crystal; space group; system; measured; theory; result
Sr2RuSnO6; C2/m; -; -; RPBE; "electronic DOS in a window of about ±0.2 eV centered on the Fermi energy 0.508 states/eV per atom; spin polarization near E_F -99.94 %; highest spin moment of any atom 1.407 Bohr magnetons"
defect chalcopyrite CdGa2Se4; I-4; +1.5% biaxial strain in the (110) plane; unstrained CdGa2Se4 (I-4): electron mass = 0.14 m_e (single crystal, 13 K, analysis of measured exciton spectra); PBE; electron band mass 0.14 m_0
In2AlGaO6; R3; -3% biaxial strain in the (0001) plane; -; PBE; V/N 10.6 Å^3/atom
MgY2NiAg; No. 65; (100) plane strained biaxially by +4.5%, remaining dimensions unchanged; -; PBEsol; "⟨d_NN⟩ 2.833 angstrom; minimum distance from Ni to its nearest neighbors 2.524 angstrom; largest Ni–ligand distance in the first coordination shell 3.234 angstrom"